{"formula": "rhombohedral KNbO3", "sg": "R3m", "measured": "KNbO3 (orthorhombic, Amm2): density = 4.621 g/cm³ (single crystal)", "xc": "DFT (PBE)", "cell length a [Å]": 5.735, "unit cell dimension c [Å]": 7.059, "ρ [g cm⁻³]": 4.460, "average nearest-neighbor distance ⟨d_NN⟩ [Å]": 2.071}
{"formula": "Ba₂ZrTiO₆", "sg": "Pmm2", "case": "(001)-plane biaxial strain: -1%", "xc": "DFT (PBEsol)", "cell length a [Å]": 4.061, "unit-cell edge length b [Å]": 8.029, "unit cell dimension c [Å]": 4.195, "ρ [g cm⁻³]": 6.188, "average nearest-neighbor distance ⟨d_NN⟩ [Å]": 2.129, "shortest Ti nearest-neighbour distance [Å]": 1.821}
{"formula": "ordered Sn₀.₁₂₅Si₀.₃₇₅Ge₀.₅", "sg": "P3m1", "case": "(0001)-plane biaxial strain: +1.2%", "xc": "DFT (PBE)", "cell length a [Å]": 4.105, "unit cell dimension c [Å]": 26.71, "ρ [g cm⁻³]": 4.204, "average nearest-neighbor distance ⟨d_NN⟩ [Å]": 2.474, "shortest Sn nearest-neighbour distance [Å]": 2.594, "distance from tin to the furthest atom in its first coordination sphere [Å]": 2.681}
{"formula": "In₂AlN₃", "sg": "P3m1", "xc": "DFT (PBE)", "cell length a [Å]": 3.417, "unit cell dimension c [Å]": 16.80, "ρ [g cm⁻³]": 5.840, "average nearest-neighbor distance ⟨d_NN⟩ [Å]": 2.034, "shortest Al nearest-neighbour distance [Å]": 1.883, "distance from aluminum to the furthest atom in its first coordination sphere [Å]": 2.042}
{"formula": "Fe₃Co", "sg": "Cmmm", "xc": "DFT-LDA", "cell length a [Å]": 2.742, "unit-cell edge length b [Å]": 3.899, "unit cell dimension c [Å]": 7.797, "ρ [g cm⁻³]": 9.022, "average nearest-neighbor distance ⟨d_NN⟩ [Å]": 2.381, "shortest Co nearest-neighbour distance [Å]": 2.380}
{"formula": "MgCdSn₂O₆", "sg": "Cm", "xc": "DFT (PBE)", "cell length a [Å]": 11.82, "unit-cell edge length b [Å]": 3.271, "unit cell dimension c [Å]": 7.412, "ρ [g cm⁻³]": 5.713, "average nearest-neighbor distance ⟨d_NN⟩ [Å]": 2.054, "angle β between the conventional lattice vectors a and c [degrees]": 107.5}
{"formula": "HfTi₂SiO₈", "sg": "C2/m", "case": "(001)-plane biaxial strain: +2%", "xc": "DFT (PBE)", "cell length a [Å]": 9.242, "unit-cell edge length b [Å]": 6.106, "unit cell dimension c [Å]": 4.520, "ρ [g cm⁻³]": 5.604, "average nearest-neighbor distance ⟨d_NN⟩ [Å]": 1.895, "shortest Si nearest-neighbour distance [Å]": 1.807}
{"formula": "Ba₂CaWS₆", "sg": "I4/m", "xc": "DFT (PBEsol)", "cell length a [Å]": 6.888, "unit cell dimension c [Å]": 10.26, "ρ [g cm⁻³]": 4.716, "average nearest-neighbor distance ⟨d_NN⟩ [Å]": 2.555, "shortest Ba nearest-neighbour distance [Å]": 3.146, "distance from barium to the furthest atom in its first coordination sphere [Å]": 3.448}
{"formula": "Sr₂TaSnO₆", "sg": "P4/mmm", "xc": "DFT (PBE)", "cell length a [Å]": 4.134, "unit cell dimension c [Å]": 8.358, "ρ [g cm⁻³]": 6.636, "average nearest-neighbor distance ⟨d_NN⟩ [Å]": 2.201}
{"formula": "Cu₂GaAlO₄", "sg": "Pnnm", "case": "(001)-plane biaxial strain: -3%", "xc": "DFT (PBEsol)", "cell length a [Å]": 4.903, "unit-cell edge length b [Å]": 11.01, "unit cell dimension c [Å]": 2.979, "ρ [g cm⁻³]": 5.941, "average nearest-neighbor distance ⟨d_NN⟩ [Å]": 1.825, "shortest Ga nearest-neighbour distance [Å]": 1.939}
{"formula": "T-phase BiFeO₃", "case": "(001)-plane biaxial strain: +1.6%", "measured": "unstrained BiFeO3 (R3c): density = 8.31 g/cm³ (polycrystal, pycnometer)", "xc": "rev-vdW-DF2", "cell length a [Å]": 3.774, "unit cell dimension c [Å]": 4.645, "ρ [g cm⁻³]": 7.851, "average nearest-neighbor distance ⟨d_NN⟩ [Å]": 2.000, "shortest Fe nearest-neighbour distance [Å]": 1.848, "distance from iron to the furthest atom in its first coordination sphere [Å]": 1.984}
{"formula": "SiO₂", "sg": "Cc", "case": "-3% uniaxial strain parallel to [100]", "measured": "SiO2 (Cc): a = 18.54, b = 4.99, c = 23.83 Å (X-ray diffraction, on the paper's own axes); unstrained SiO2 (tridymite, Cc): density = 2.3 g/cm³", "xc": "DFT (PBEsol)", "cell length a [Å]": 4.932, "unit cell dimension c [Å]": 8.446, "ρ [g cm⁻³]": 2.179, "average nearest-neighbor distance ⟨d_NN⟩ [Å]": 1.617, "shortest Si nearest-neighbour distance [Å]": 1.614, "distance from silicon to the furthest atom in its first coordination sphere [Å]": 1.623}
{"formula": "In₂GaPSb₂", "sg": "I4̄m2", "case": "-1% uniaxial strain parallel to [001]", "xc": "DFT (r2SCAN)", "cell length a [Å]": 4.395, "unit cell dimension c [Å]": 18.43, "ρ [g cm⁻³]": 5.352, "average nearest-neighbor distance ⟨d_NN⟩ [Å]": 2.630, "shortest Sb nearest-neighbour distance [Å]": 2.656, "distance from antimony to the furthest atom in its first coordination sphere [Å]": 2.791}
{"formula": "PdNi₃Ge₄", "sg": "Pm", "case": "-0.8% uniaxial strain parallel to [100]", "xc": "DFT (PBE)", "cell length a [Å]": 5.462, "unit-cell edge length b [Å]": 3.530, "unit cell dimension c [Å]": 5.993, "ρ [g cm⁻³]": 8.233, "average nearest-neighbor distance ⟨d_NN⟩ [Å]": 2.394, "shortest Ni nearest-neighbour distance [Å]": 2.330}
{"formula": "ordered Cd₀.₅Zn₀.₅S", "sg": "P4̄m2", "xc": "DFT (PBE)", "cell length a [Å]": 3.999, "unit cell dimension c [Å]": 5.746, "ρ [g cm⁻³]": 4.370, "average nearest-neighbor distance ⟨d_NN⟩ [Å]": 2.422, "shortest Cd nearest-neighbour distance [Å]": 2.551, "distance from cadmium to the furthest atom in its first coordination sphere [Å]": 2.551}
{"formula": "Mn₆TeSe₅", "sg": "R32", "xc": "DFT (PBE)", "cell length a [Å]": 6.659, "unit cell dimension c [Å]": 18.66, "ρ [g cm⁻³]": 5.924, "average nearest-neighbor distance ⟨d_NN⟩ [Å]": 2.640}
{"formula": "GePbCSn", "sg": "P3m1", "xc": "rev-vdW-DF2", "cell length a [Å]": 3.638, "unit cell dimension c [Å]": 16.14, "ρ [g cm⁻³]": 7.368, "average nearest-neighbor distance ⟨d_NN⟩ [Å]": 2.454}
{"formula": "Fe2Co3Pt", "sg": "Cmmm", "case": "-3% uniaxial strain along [001]", "xc": "DFT (PBEsol)", "cell length a [Å]": 4.152, "unit-cell edge length b [Å]": 12.31, "unit cell dimension c [Å]": 2.722, "ρ [g cm⁻³]": 11.54, "average nearest-neighbor distance ⟨d_NN⟩ [Å]": 2.405, "shortest Pt nearest-neighbour distance [Å]": 2.482}
{"formula": "Li₂FeTe₂", "sg": "P4̄m2", "case": "(001)-layered antiferromagnetic order", "xc": "DFT (PBE)", "cell length a [Å]": 4.398, "unit cell dimension c [Å]": 6.633, "ρ [g cm⁻³]": 4.206, "average nearest-neighbor distance ⟨d_NN⟩ [Å]": 2.722}
{"formula": "perovskite LuCrO₃", "case": "(001)-plane biaxial strain: +2%", "measured": "LuCrO3 (orthorhombic perovskite (GdFeO3 type), Pnma): a = 5.502, b = 7.481, c = 5.179 Å (295 K, Pnma setting, neutron powder diffraction, on the paper's own axes)", "xc": "DFT (PBEsol)", "remark": "not the ground state", "cell length a [Å]": 5.604, "unit-cell edge length b [Å]": 7.574, "unit cell dimension c [Å]": 5.026, "ρ [g cm⁻³]": 8.560, "average nearest-neighbor distance ⟨d_NN⟩ [Å]": 2.021, "shortest Lu nearest-neighbour distance [Å]": 2.172}
{"formula": "TiRuPtAl", "sg": "P4mm", "xc": "DFT (PBEsol)", "cell length a [Å]": 3.128, "unit cell dimension c [Å]": 5.823, "ρ [g cm⁻³]": 10.81, "average nearest-neighbor distance ⟨d_NN⟩ [Å]": 2.625}
{"formula": "HgZnSSe", "sg": "R3m", "case": "(0001)-plane biaxial strain: -1.5%", "xc": "DFT (PBEsol)", "cell length a [Å]": 4.008, "unit cell dimension c [Å]": 20.21, "ρ [g cm⁻³]": 6.680, "average nearest-neighbor distance ⟨d_NN⟩ [Å]": 2.393, "shortest Se nearest-neighbour distance [Å]": 2.449, "distance from selenium to the furthest atom in its first coordination sphere [Å]": 2.618}
{"formula": "YScTa₂O₈", "sg": "C2", "case": "(001)-plane biaxial strain: +0.5%", "xc": "DFT (PBE)", "cell length a [Å]": 6.927, "unit-cell edge length b [Å]": 10.94, "unit cell dimension c [Å]": 5.024, "ρ [g cm⁻³]": 7.210, "average nearest-neighbor distance ⟨d_NN⟩ [Å]": 1.967, "shortest O nearest-neighbour distance [Å]": 1.886}
{"formula": "ZrCl₄", "sg": "P2/c", "measured": "a = 6.361, b = 7.407, c = 6.256 Å (X-ray diffraction, on the paper's own axes), density = 2.8 g/cm³ (specific gravity)", "xc": "PBE+D3(BJ)", "cell length a [Å]": 6.333, "unit-cell edge length b [Å]": 7.416, "unit cell dimension c [Å]": 6.212, "ρ [g cm⁻³]": 2.800, "average nearest-neighbor distance ⟨d_NN⟩ [Å]": 2.395, "angle β between the conventional lattice vectors a and c [degrees]": 108.7}
{"formula": "TlAsGe₂N₄", "sg": "I4̄", "case": "pressure: 8 GPa", "xc": "DFT (PBEsol)", "cell length a [Å]": 5.336, "unit cell dimension c [Å]": 7.064, "ρ [g cm⁻³]": 7.934, "average nearest-neighbor distance ⟨d_NN⟩ [Å]": 1.988, "shortest N nearest-neighbour distance [Å]": 1.865, "distance from nitrogen to the furthest atom in its first coordination sphere [Å]": 1.896}
{"formula": "MnFeNi₆", "sg": "Fm3̄m", "xc": "DFT (PBEsol)", "cell length a [Å]": 7.000, "ρ [g cm⁻³]": 8.963, "average nearest-neighbor distance ⟨d_NN⟩ [Å]": 2.475}
{"formula": "ordered Ge₁.₅Si₁.₅N₄", "sg": "P3", "case": "(112̄0)-plane biaxial strain: +1%", "xc": "DFT (PBEsol)", "cell length a [Å]": 8.064, "unit cell dimension c [Å]": 5.881, "ρ [g cm⁻³]": 4.190, "average nearest-neighbor distance ⟨d_NN⟩ [Å]": 1.774, "shortest Si nearest-neighbour distance [Å]": 1.735, "distance from silicon to the furthest atom in its first coordination sphere [Å]": 1.772}
{"formula": "CaZn₂", "sg": "P6/mmm", "case": "(0001)-plane biaxial strain: +1%", "xc": "DFT (r2SCAN)", "cell length a [Å]": 4.482, "unit cell dimension c [Å]": 3.705, "ρ [g cm⁻³]": 4.400, "average nearest-neighbor distance ⟨d_NN⟩ [Å]": 2.786, "shortest Zn nearest-neighbour distance [Å]": 2.588, "distance from zinc to the furthest atom in its first coordination sphere [Å]": 2.588}
{"formula": "WReS₂Se₂", "sg": "Pm", "xc": "PBE+D3(BJ)", "cell length a [Å]": 5.550, "unit-cell edge length b [Å]": 3.185, "unit cell dimension c [Å]": 12.47, "ρ [g cm⁻³]": 8.920, "average nearest-neighbor distance ⟨d_NN⟩ [Å]": 2.432, "angle β between the conventional lattice vectors a and c [degrees]": 90.68}
{"formula": "BaSnN₂C₂S₂Cl₂", "sg": "Pm", "case": "(001)-plane biaxial strain: -1.6%", "xc": "DFT (PBEsol)", "cell length a [Å]": 5.687, "unit-cell edge length b [Å]": 4.272, "unit cell dimension c [Å]": 8.879, "ρ [g cm⁻³]": 3.469, "average nearest-neighbor distance ⟨d_NN⟩ [Å]": 1.895, "shortest Sn nearest-neighbour distance [Å]": 2.555}
{"formula": "ordered WSe₀.₅Te₁.₅", "sg": "P3m1", "case": "pressure: 4 GPa", "xc": "PBE+D3(BJ)", "cell length a [Å]": 3.389, "unit cell dimension c [Å]": 13.08, "ρ [g cm⁻³]": 10.59, "average nearest-neighbor distance ⟨d_NN⟩ [Å]": 2.647, "shortest Te nearest-neighbour distance [Å]": 2.697, "distance from tellurium to the furthest atom in its first coordination sphere [Å]": 2.707}
{"formula": "CrAlO₂Cl₂", "sg": "Pmm2", "case": "+1.5% uniaxial strain parallel to [010]", "xc": "rev-vdW-DF2", "cell length a [Å]": 3.150, "unit-cell edge length b [Å]": 3.827, "unit cell dimension c [Å]": 7.719, "ρ [g cm⁻³]": 3.246, "average nearest-neighbor distance ⟨d_NN⟩ [Å]": 2.076, "shortest Cl nearest-neighbour distance [Å]": 2.312}